{"compound": "SbNb2AsO10", "space_group": "Pm", "system": "on the lattice of SbNb2VO10", "method": "PBEsol", "remark": "doubtful", "DOS within ~0.4 eV of E_F [states/eV per atom]": 0.100}
{"compound": "cubic SrVO₃", "system": "FM ordering", "method": "SCAN", "remark": "doubtful", "magnetic moment [μB/atom]": 0.20}
{"compound": "Zr2NS", "space_group": "R-3m", "method": "SevenNet-0 (machine-learned potential)", "lowest optical phonon frequency at Γ (imaginary shown as negative) [cm-1]": 106.5}
{"compound": "Cu₂NiPbS₄ (copper nickel lead sulfide)", "space_group": "#82", "method": "SevenNet-0 (machine-learned potential)", "single-crystal elastic constant C44 [GPa]": 13.33, "Voigt-Reuss-Hill Poisson ratio ν_VRH": 0.421, "longitudinal wave speed c_L in a polycrystal [km s⁻¹]": 3.737, "isotropic aggregate V_S [km s⁻¹]": 1.382, "Θ_D (elastic) [K]": 171.8}
{"compound": "PtNiSi₂ (platinum nickel silicide)", "space_group": "#26", "system": "+1.2% strain applied along the [010] axis", "method": "vdW-DF-cx", "DOS within ~0.2 eV of E_F [states/eV per atom]": 0.270}
{"compound": "NaCl-type LiBr", "method": "GW (G0W0@PBE)", "computed minimum direct energy gap [eV]": 7.268, "experiment": "band gap = 7.95 eV (NaCl structure)"}
{"compound": "ottemannite Sn₂S₃", "system": "+2% biaxial strain parallel to (010)", "method": "rVV10", "hole effective mass (harmonic mean over directions) [m_0]": 0.767, "E_strained − E_unstrained [meV atom⁻¹]": 2.879, "average in-plane stress (tensile positive) [GPa]": 0.891}
{"compound": "Ge₂CO₆", "space_group": "#21", "system": "at 7.5 GPa", "method": "GW (G0W0@PBE)", "computed minimum direct energy gap [eV]": 6.324}
{"compound": "YGaInN3", "space_group": "P3m1", "method": "r2SCAN+rVV10", "lowest optical phonon frequency at Γ (imaginary shown as negative) [cm-1]": 77.63}
{"compound": "TiSnS₃Se", "space_group": "#156", "method": "PET-OMat-S+D3(BJ) (machine-learned potential)", "bulk elastic modulus [GPa]": 39}
{"compound": "SrPbTi₂O₆ (strontium lead titanium oxide)", "space_group": "#31", "method": "HSE06", "computed bandgap energy [eV]": 3.14, "experiment": "Pb0.5Sr0.5TiO3 (alloy): optical gap = 3.55 eV (film)"}
{"compound": "YSc₄N₅ (yttrium scandium nitride)", "space_group": "#71", "system": "+1.6% biaxial strain parallel to (001)", "method": "r2SCAN", "E_strained − E_unstrained [meV atom⁻¹]": 8.309, "average in-plane stress (tensile positive) [GPa]": 6.994}
{"compound": "vacancy-ordered double perovskite Rb2SeBr6", "space_group": "Fm-3m", "method": "r2SCAN", "E_f [eV/atom]": -1.17}
{"compound": "HfSnTe₄ (hafnium tin telluride)", "system": "2D slab", "method": "PBE", "work function [eV]": 5.23}
{"compound": "Cd₆PAs₃", "space_group": "#166", "method": "r2SCAN", "E_f [eV/atom]": 0.01}
{"compound": "Nb2O5", "space_group": "Cmmm", "method": "PBE", "V/N [Å³ per atom]": 14.2, "experiment": "Nb2O5 (C2/c): volume = 11.91 Å³/atom (diffraction)"}